Calculated properties

ReCrO6 [P4/mmm] by PBE (remark: doubtful) => volume 13 Å3/atom
SnGe2O6 [C2/c] by r2SCAN => volume 13 Å3/atom
ZrTiC2 [Pmmn] by PET-OMAD-S (machine-learned potential) => volume 11 Å3/atom
TiGeSi [C2/c] by PET-OMat-S (machine-learned potential) => volume 15 Å3/atom
LaAg [Pm-3m] by PBEsol => volume 26 Å3/atom; vs lab value: volume 26.58 Å³/atom (diffraction)
Nb2CSb MAX phase by PBEsol => volume 16 Å3/atom
CuSi2P3 [P3m1] by PBE => volume 18 Å3/atom
Si3GeO8 [P3] by rigid-ion Morse (force field) => volume 18 Å3/atom
Mg2CdZnS4 [Pm] by PET-MAD-S 1.6 (machine-learned potential) => volume 22 Å3/atom
NaCl-type RbH by r2SCAN => volume 27 Å3/atom; vs lab value: volume 27.35 Å³/atom (298 K, diffraction)
CoPt2Ni [Pmmm] by PBEsol => volume 13 Å3/atom
Ti2PdZn [P4/mmm] by PET-OMAD-S (machine-learned potential) (remark: doubtful: it relaxed to a cell whose proportions differ from the given one's by over 8%) => volume 15 Å3/atom